Calculated properties

| Crystal | Space group | System | Theory | Remark | Result | experiment |
|---|---|---|---|---|---|---|
| Cd$_3$SeS$_2$ | Cc, #9 | (010) face | r2SCAN+rVV10 | - | VBM depth below vacuum 6.19 eV | - |
| FeB-type titanium monosilicide | - | (001) face | r²SCAN | - | surface energy per unit area 2.00 J/m2 | - |
| ZrBe4C3 | R-3m | - | r²SCAN | - | shear modulus 208 GPa; Young modulus 470 GPa | - |
| ScPt | Cmcm | - | r²SCAN | - | shear modulus 34.1 GPa; Young modulus 94 GPa | - |
| CaSc2O4 | Cmcm | - | r²SCAN | - | magnetization M 0.00 Bohr magnetons per atom | - |
| Ni$_{18}$GaO$_{38}$ | R$\bar{3}$, #148 | - | r²SCAN | the magnetic order is undecided | maximum local magnetic moment 0.08 μ_B; volume magnetization μ$_{0M}$ 0.02 T; Fermi-level spin polarization magnitude 73 %; FM stabilisation energy against the most favourable competing order 3 meV per magnetic atom | - |
| MoSbO$_4$ | Pna2$_1$, #33 | - | r2SCAN+rVV10 | the magnetic order is undecided | maximum local magnetic moment 0.52 μ_B; volume magnetization μ$_{0M}$ 0.15 T; Fermi-level spin polarization magnitude 89 %; FM stabilisation energy against the most favourable competing order 3 meV per magnetic atom | - |
| MnFe$_6$In$_4$SnO$_{18}$ | P312, #149 | - | r2SCAN+U | - | formation energy from the elements -1.81 eV per atom | - |
| Sb$_4$Se$_5$S | P2$_1$/m, #11 | - | r2SCAN+rVV10 | - | V/N 27.5 Å³ per atom | - |
| CoIr$_2$S$_5$ | C2/c, #15 | - | HSE06+D3 | - | formation energy from the elements -0.58 eV per atom | - |
| Ba$_2$SmOsO$_6$ | Fm$\bar{3}$m, #225 | - | r²SCAN | - | density 7.76 g/cm3; E$_{compound}$ − E$_{competing}$ phases -75 meV atom⁻¹ | - |
| TiNbMn$_3$Fe | P6$_3$mc, #186 | - | r²SCAN | - | magnetization M 0.00 Bohr magnetons per atom | - |
| Ba3YInSb4 | Pnma | - | r²SCAN | - | magnetization M 0.00 Bohr magnetons per atom | - |
| Sn3Sb2Te6 | R-3m | - | r2SCAN+rVV10 | - | formation energy from the elements -0.21 eV per atom | - |
| Zr$_2$SiO$_6$ | P2/c, #13 | - | r²SCAN | - | magnetization M 0.00 Bohr magnetons per atom | - |
| Al$_2$GeSiTe$_6$ | R3, #146 | - | r2SCAN+rVV10 | - | density 5.23 g/cm3; E$_{compound}$ − E$_{competing}$ phases -3 meV atom⁻¹; cohesive energy of the solid 3.45 eV per atom | - |
| BaPdAl2O5 | Pc | - | r²SCAN | - | V/N 14.5 Å³ per atom | - |
| CaCoCH | P4$_2$/mmc, #131 | - | r²SCAN | - | density 4.00 g/cm3; E$_{compound}$ − E$_{competing}$ phases 330 meV atom⁻¹; cohesive energy of the solid 4.20 eV per atom; DOS at the Fermi level 0.37 per eV per atom | - |
| MgFeAg$_2$ | Pmma, #51 | - | r²SCAN | the magnetic order is undecided | maximum local magnetic moment 3.10 μ_B; volume magnetization μ$_{0M}$ 0.51 T; Fermi-level spin polarization magnitude 38 %; FM stabilisation energy against the most favourable competing order 1 meV per magnetic atom | - |
| Fe$_8$NH | P4/mmm, #123 | - | r²SCAN | - | V/N 10.3 Å³ per atom | - |
| Au$_3$SeF | Pmma, #51 | - | r2SCAN+rVV10 | - | formation energy from the elements -0.15 eV per atom | - |
| ScNi$_2$Al$_2$Si | P3m1, #156 | - | r²SCAN | - | density 4.69 g/cm3; E$_{compound}$ − E$_{competing}$ phases 155 meV atom⁻¹; cohesive energy of the solid 4.80 eV per atom; DOS at the Fermi level 0.48 per eV per atom | - |
| AlTaWO$_7$ | P2$_1$, #4 | - | r2SCAN+rVV10 | - | formation energy from the elements -2.83 eV per atom | - |
| A15 Nb3Si | Pm-3n | - | r²SCAN | - | formation energy from the elements -0.41 eV per atom | - |
| CuGa$_3$O$_5$ | Pnma, #62 | - | r²SCAN | - | density 6.00 g/cm3; E$_{compound}$ − E$_{competing}$ phases 39 meV atom⁻¹; cohesive energy of the solid 4.75 eV per atom | - |
| ZnAl$_2$GeSe$_6$ | P2, #3 | - | r2SCAN+rVV10 | - | magnetization M 0.00 Bohr magnetons per atom | - |
| Cs$_2$KAgO(NO$_3$)F | P3, #143 | NSP calculation | r²SCAN | - | formation energy from the elements -1.32 eV per atom | - |
| Sr$_3$IrO$_5$ | Pcca, #54 | - | r²SCAN | - | density 6.69 g/cm3; E$_{compound}$ − E$_{competing}$ phases 29 meV atom⁻¹; cohesive energy of the solid 5.32 eV per atom | - |
| Ta$_2$S$_5$ | Pm, #6 | - | r2SCAN+rVV10 | - | maximum local magnetic moment 0.33 μ_B; volume magnetization μ$_{0M}$ 0.00 T; Fermi-level spin polarization magnitude 0.00 %; FM stabilisation energy against the most favourable competing order -23 meV per magnetic atom | - |
| Sn2MoO4 | P21/c | - | r2SCAN+rVV10 | - | density 5.98 g/cm3; E$_{compound}$ − E$_{competing}$ phases 41 meV atom⁻¹; cohesive energy of the solid 5.20 eV per atom; DOS at the Fermi level 0.08 per eV per atom | - |
| triclinic RhBi$_2$ | - | - | r2SCAN+rVV10 | - | formation energy from the elements -0.21 eV per atom | - |
| cuprostibite (dicopper antimonide) | - | NSP calculation | r2SCAN+rVV10 | - | V/N 15.9 Å³ per atom | Cu2Sb (P4/nmm): volume 16.28 Å³/atom (diffraction) |